Computed values

CoF<sub>6</sub>GaK (#149) by hybrid DFT (HSE06) => largest on-site spin moment 2.771 Bohr magnetons
Co<sub>2</sub>PtSi<sub>5</sub>Ti (#156) by DFT-LDA => DOS near E<sub>F</sub> (about ±0.2 eV) 0.455 states/eV per atom
CoPd (#51), +3% biaxial strain in the (001) plane by DFT (PBEsol) => net magnetic moment μ 1.1 μB/atom [expt.: unstrained CoPd (alloy, Fm-3m): saturation moment per atom = 1.165 μB (magnetic induction)]
Cr<sub>3</sub>IrN (#221) by DFT (r2SCAN) (remark: doubtful) => Voigt–Reuss–Hill shear modulus 96.65 GPa, isotropic Young's modulus in the Voigt–Reuss–Hill (VRH) scheme 245.4 GPa, C11 289.3 GPa, C12 121.4 GPa, C44 106.2 GPa, Poisson's ratio (Hill) 0.270
RbKMoCl4Br2 (C2), +2.4% uniaxial strain along [001], other dimensions held by DFT (r2SCAN) => net magnetic moment μ 0.2 μB/atom
Sn<sub>3</sub>Te<sub>8</sub>Zr (#8) by r2SCAN+D3(BJ) => mean distance between the tellurium site and the 3 closest atoms 2.947 Å
Mn<sub>3</sub>Sn (#223) by DFT (r2SCAN) (remark: not the ground state) => DOS near E<sub>F</sub> (about ±0.2 eV) 0.591 states/eV per atom, DOS spin polarization near E<sub>F</sub> -67.09 %, Voigt–Reuss–Hill shear modulus 53.78 GPa, isotropic Young's modulus in the Voigt–Reuss–Hill (VRH) scheme 134.4 GPa, C11 190.4 GPa, C12 39.27 GPa
CdCu<sub>2</sub>S<sub>4</sub>Sn (#42) by DFT (r2SCAN) => calculated band-gap energy 0.3 eV [expt.: CdCu2S4Sn (I-42m): band gap = 1.38 eV]
Li<sub>2</sub>SeTa<sub>2</sub>Te<sub>3</sub> (#156) by DD-r2SCANH => calculated smallest direct gap 1.300 eV
Cs<sub>2</sub>HgK<sub>2</sub>Sb<sub>2</sub> (#166) by PET-MAD-S 1.6 (machine-learned potential) (remark: without LO-TO splitting) => top zone-centre optical mode 194 cm⁻¹
AlPd<sub>2</sub>Pt<sub>2</sub> (#139), +3% uniaxial strain along [100], other dimensions held by DFT (r2SCAN) => DOS near E<sub>F</sub> (about ±0.2 eV) 0.954 states/eV per atom, strain energy 10.55 meV/atom, uniaxial stress σ (positive in tension) 7.241 GPa
La<sub>2</sub>NiO<sub>6</sub>V (#148), at 4.5 GPa by DFT (PBEsol) => DOS near E<sub>F</sub> (about ±0.2 eV) 0.487 states/eV per atom, DOS spin polarization near E<sub>F</sub> -99.91 %, largest on-site spin moment 1.385 Bohr magnetons
Cl<sub>2</sub>Xe (#139) by rVV10 => heat of formation -0.1 eV per atom
SnCN2 (P63/mmc) by LAK => DOS near E<sub>F</sub> (about ±0.2 eV) 0.046 states/eV per atom
LaRuCrSi2 (I-4m2) by DFT (PBEsol) => volume 17 A^3/atom
Mg<sub>2</sub>PbTe<sub>4</sub>Zn (#6) by DFT (PBEsol) => volume 33 A^3/atom